crystal	symmetry	system	method	remark	highest optical phonon frequency at Γ [cm⁻¹]	experiment
ordered In<sub>0.25</sub>Ga<sub>0.75</sub>P<sub>0.25</sub>Sb<sub>0.75</sub>	P3m1	-3% uniaxial strain along [1-100], other dimensions held	PET-OMAD-S (machine-learned potential)	without LO-TO splitting	312	-
ZnAt2	P-3m1	-	LDA	without LO-TO splitting	152	-
B1 AlN	-	-1.2% biaxial strain in the (001) plane	r2SCAN	without LO-TO splitting	517	AlN (F-43m): highest zone-centre phonon = 646 cm⁻¹ (film, infrared spectroscopic ellipsometry)
CdP<sub>2</sub>	Pna2<sub>1</sub>	-1.2% biaxial strain in the (001) plane	r2SCAN	without LO-TO splitting	468	unstrained CdP2 (P43212): highest zone-centre phonon = 465.7 cm⁻¹ (single crystal, infrared reflectance)
alpha-Al<sub>4</sub>SiC<sub>4</sub>	-	+3% uniaxial strain along [1-100]	PET-OMat-S+D3(BJ) (machine-learned potential)	without LO-TO splitting	880	-
Ba<sub>2</sub>TlTaO<sub>6</sub>	Fm-3m	-	PBEsol	without LO-TO splitting	802	-
CaMg<sub>2</sub>P<sub>2</sub>O<sub>8</sub>	P-3	-	HSE06	without LO-TO splitting	1204	-
BeO<sub>2</sub>	Pa-3	+2% biaxial strain in the (001) plane	r2SCAN	without LO-TO splitting	952	-
K<sub>6</sub>Hg<sub>3</sub>O	C2/m	at 1 GPa	SevenNet-l3i5 (machine-learned potential)	without LO-TO splitting	287	-
Zr<sub>2</sub>TiSSe<sub>5</sub>	Cm	-	rVV10	without LO-TO splitting	297	-
Y<sub>4</sub>ZrAl<sub>5</sub>	P4/mmm	-	PBEsol	without LO-TO splitting	266	-
PbGe<sub>2</sub>Si<sub>2</sub>	Imm2	-	PBEsol	without LO-TO splitting	428	-